Calculated properties

Crystal	Symmetry	Case	Functional	Result	observed
ordered CdTe₀.₂₅S₀.₇₅	I-42m	-	r²SCAN	average volume per atom 27.5 Å^3/atom	-
γ-In₂Se₃	P6₁	-	derived from HSE06, and from the study of self-trapping (r2SCAN+rVV10, with the carrier's self-interaction removed), with any spin-orbit correction	calculated band gap (including any spin-orbit correction) minus the self-trapped hole level depth 1.35 eV	-
NbCsN₂(111) surface	Fd-3m	-	r²SCAN	surface energy σ 1.17 J m⁻²	-
W₂Rb₃N₅	I4₁	-	an optimally tuned hybrid with spin-orbit coupling	calculated band-gap energy 3.37 eV	-
Ga₂Fe₆B	P-62m	-	r²SCAN	density ρ 7.73 g/cm³; energy relative to the most stable decomposition products 21 meV atom⁻¹; cohesive energy 4.57 eV atom⁻¹; total DOS at the Fermi energy 0.64 per eV per atom	-
CdP2	Pna21	-	r²SCAN	heat of formation -0.20 eV atom⁻¹	-
GaZnCuSe₃(011) surface	C222	slab: large	r²SCAN	meta-GGA (r2SCAN) adsorption energy for *O 1.907 eV; ΔE_OOH* (r2SCAN) 3.76 eV; E_ads(O) − E_ads(OOH) (r²SCAN) -1.85 eV	-
Cd₂Ge₂AsP₃	C2	-	r2SCAN+rVV10	modulus of elasticity in shear 37 GPa; E 94 GPa	-
dolomite-type MgSnB₂O₆	-	-	r2SCAN+U	compression modulus 154 GPa	-
Ti4VSi3	I4/mcm	(101) surface	r²SCAN	workfunction 3.83 eV	-
Ga₂BaSiSe₆	P1	-	r²SCAN	hydrogenic donor binding energy 73.0 meV; effective Bohr radius of a hydrogenic donor 7.7 Å; static dielectric constant for point-charge screening 13.3	-
Cu2ZnSiTeS3	Cm	(010) surface	r2SCAN+rVV10	surface energy σ 0.65 J m⁻²	-
orthorhombic AlAgO₂	-	-	QSGW with the vertex	fundamental gap from vertex-corrected quasiparticle self-consistent GW 3.84 eV; Eg^dir (QSGW + vertex) 4.11 eV	band gap 2.83 eV
MnNdSi₂	Cmcm	-	r2SCAN+rVV10	modulus of elasticity in shear 71 GPa; E 167 GPa	-
Al₂GaPr₂Ge	Pmm2	-	r2SCAN+rVV10	average volume per atom 23.1 Å^3/atom	-
Al₂Ca₃O₆(011) surface	P1	-	r²SCAN	surface energy σ 1.28 J m⁻²	-
ordered Bi₂Se₀.₅S₂.₅	R-3m	neutral missing Bi atom (VBi)	r2SCAN+rVV10	net moment change per monovacancy (ΔM_vac) 0.99 μ_B	-
stannite ZnCu₂SiTe₄	I-42m	-	r2SCAN+rVV10, with faces that a learned potential relaxed and DFT didn't	E_f (5 nm NP, from slabs relaxed by MLIP, not DFT) -0.096 eV atom⁻¹	-
CuYTe₂	P2/m	-	r²SCAN	heat of formation -1.06 eV atom⁻¹	-
WTiB	Cmcm	-	r²SCAN	compression modulus 251 GPa	-
Ca2Pd3	Immm	(112) surface	r²SCAN	surface energy σ 0.96 J m⁻²	-
AlInAg₂Se₄	I-4	-	HSE06+D3	net magnetic moment μ 0.00 μB per atom	-
AuCa₂P	P2₁/m	-	r2SCAN+rVV10	compression modulus 60 GPa	-
HfSiSe	P4/nmm	-	r²SCAN	average volume per atom 19.3 Å^3/atom	volume 18.27 Å³/atom (diffraction)
In₂ScSe₄	R-3m	-	optB86b-vdW	average volume per atom 27.6 Å^3/atom	-
Ag(C₄H₆N₂S)(NO₃)	P-1	-	r2SCAN+rVV10	heat of formation -0.13 eV atom⁻¹	-
LuMoO3	Pnma	-	r2SCAN+U	density ρ 8.80 g/cm³	-
BiCoC3O3	I41/amd	-	HSE	calculated band-gap energy 2.24 eV	-
CuBiS	Pnma	-	r2SCAN+rVV10	net magnetic moment μ 0.00 μB per atom	-
Ta₂Cd₄O₉(10-12) surface	P-3c1	-	r²SCAN	semi-local DFT ionization potential (IP) 6.60 eV; depth of the conduction band minimum below the vacuum level in semilocal DFT 3.77 eV	-
Ti₃GeN	Cmcm	face: (0 1 0), rich: Ge	r²SCAN	E_surf of the energetically preferred (010) termination in the Ge-rich limit 1.97 J m⁻²	-
ZrMgO₃	R3c	-	r2SCAN+rVV10	heat of formation -3.45 eV atom⁻¹	-